DFT results

DFT (PBEsol) run on Ba2ZrTiO6 in P4/mmm, no. 123, +3.6% shear strain between [100] and [001] finished: average nearest-neighbor distance ⟨d_NN⟩ = 2.162 angstrom, shortest O–X distance (X in the first shell) = 1.937 angstrom, d_max from O to its first coordination shell = 2.128 angstrom
DFT (PBE) run on alpha-PbF2, +0.5% biaxial strain in the (010) plane finished: computed direct band gap = 4.477 eV; vs experiment: unstrained PbF2 (Fm-3m): band gap = 5.84 eV (298 K, reflectance)